We ran r²SCAN+D4 on H₃IO₃·H₂O [#4] and found that its ρ_calc is 2.73 g/cm^3 and its formation energy ΔE_cp relative to the most competing phases is 75 meV atom⁻¹.
When CuC4N3 [Ima2] is calculated with r²SCAN, of the electrons alone, at long wavelengths, the index of refraction is 1.976 and the optical birefringence is 0.523.
We ran anisotropic Eliashberg theory in PBEsol on Sc₃AlO [#221] and found that its T_c obtained by solving the anisotropic Eliashberg equations is 0.2 K.
When SrFe2P2 [I4/mmm] is calculated with r²SCAN+rVV10, the mean atomic volume is 17.4 Å³ per atom.
When PbF2 (Fm-3m) is measured, the highest zone-centre phonon is 257 cm⁻¹ (300 K, Raman scattering). When PbF₂ [#38] is calculated with DFT (r2SCAN) (remark: without LO-TO splitting), the highest-frequency Γ mode without LO–TO splitting is 357 cm⁻¹.
When NaTlBr₄ [#121] is calculated with r²SCAN+rVV10, the formation energy per atom is -0.93 eV atom⁻¹.
When TlIn₃I₂Br₂ [#25] is calculated with r²SCAN with spin-orbit coupling, the valley splitting Δ_v of the valence band edge at the r²SCAN level is 0.000 meV.
When SrFe₂Al₆Si₃ [#191] is calculated with DFT (r2SCAN), the ρ_calc is 3.76 g/cm^3, the formation energy ΔE_cp relative to the most competing phases is 4 meV atom⁻¹, the cohesive energy of the solid is 4.18 eV atom⁻¹ and the Fermi-level density of states is 0.20 per eV per atom.